First-principles data

Calculations on a nitrogen-on-oxygen substitution in ceria (CeO₂) in Fm3̄m (25% N-doped) with r2SCANh yield a calculated largest eigenvalue gap in the neighborhood of the Fermi level of 0.560 eV, a calculated energy of the lowest unoccupied state relative to the highest occupied state of 0.163 eV, a total magnetization of the cell of 1 Bohr magnetons and a maximum atom-resolved spin moment of 0.580 Bohr magnetons. When undoped CeO2 (cubic, Fm-3m) is measured, the band gap is 3.2 eV.
Calculations on a neutral missing oxygen atom (4-fold site) in monoclinic BiNa₃O₄ in P2/c (32-atom simulation cell) with DFT (r2SCAN) yield a calculated largest eigenvalue gap in the neighborhood of the Fermi level of 1.085 eV and a calculated energy of the lowest unoccupied state relative to the highest occupied state of 0.831 eV. As measured, undoped BiNa3O4 (monoclinic, P2/c) has a band gap of 2.61 eV (powder).